First-principles data

| Crystal | Space group | System | expt. | Method | Result |
|---|---|---|---|---|---|
| ordered Cd0.25Hg0.75S | P-43m, no. 215 | +3% biaxial strain in the (110) plane | - | HSE06 hybrid DFT | calculated smallest direct gap 0.608 eV |
| K2SrTa2O7 | I4/mmm | -2% uniaxial strain along [110] | - | HSE06 hybrid DFT | calculated smallest direct gap 4.147 eV; hole mass (harmonic mean over directions) 1.936 m_e; energy relative to the unstrained cell 4.001 meV/atom; uniaxial stress, positive in tension -4.443 GPa |
| SnPbMg2Se2Te2 | P3m1, no. 156 | -3% biaxial strain in the (0001) plane | - | r2SCAN meta-GGA | calculated smallest direct gap 2.040 eV |
| C8H5IN4 | P-1, no. 2 | at 3 GPa | - | DD-RSH-CAM | calculated smallest direct gap 4.523 eV |
| 2H-ScCuO2 | P63/mmc | - | ScCuO2 (3-layer polytype, R-3m): optical gap = 3.88 eV (powder, UV-vis absorption spectra) | HSE06 hybrid DFT | calculated smallest direct gap 3.764 eV |
| C3Se8 | P-1 | at 1 GPa | - | rev-vdW-DF2 | calculated smallest direct gap 0.934 eV |
| C18H8N4O2 | C2/m, no. 12 | - | - | DD-r2SCANH | calculated smallest direct gap 3.972 eV |
| C2H6Cl2SO | P21, no. 4 | at 6 GPa | - | PBEsol+D3 | calculated smallest direct gap 2.387 eV |
| Al3SbO7 | R3m, no. 160 | on the lattice of Al3PO7 | - | HSE06 hybrid DFT | calculated smallest direct gap 3.931 eV; hole mass (harmonic mean over directions) 1.942 m_e |
| stannite-type CZTSe | - | - | Cu2ZnSnSe4 (tetragonal (kesterite or stannite), I-4): band gap = 0.95 eV (300 K, spectroscopic ellipsometry) | HSE06 hybrid DFT | calculated smallest direct gap 0.631 eV |
| C3H5N9 | P-1, no. 2 | at 4.5 GPa | - | PBE0 | calculated smallest direct gap 5.101 eV |
| ZrTiNi2Si2 | R3m | on the lattice of ZrTiPt2Si2 | - | LDA (VWN) | calculated smallest direct gap 0.919 eV |
| Hg2Be5S7 | I-4m2, no. 119 | - | - | DD-r2SCANH+SOC | calculated smallest direct gap 2.232 eV |
| Sn2Te3 | P1, no. 1 | - | - | sX-LDA | calculated smallest direct gap 0.776 eV |
| Pb3STeSe | C2/m, no. 12 | -1.2% biaxial strain in the (100) plane | - | r2SCANh | calculated smallest direct gap 1.075 eV; energy relative to the unstrained cell 1.839 meV/atom; mean in-plane stress, positive in tension -0.827 GPa |
| C10HgMn2O10 | P-1, no. 2 | +4.5% biaxial strain in the (010) plane | - | GW (G0W0@r2SCAN) | calculated smallest direct gap 4.545 eV |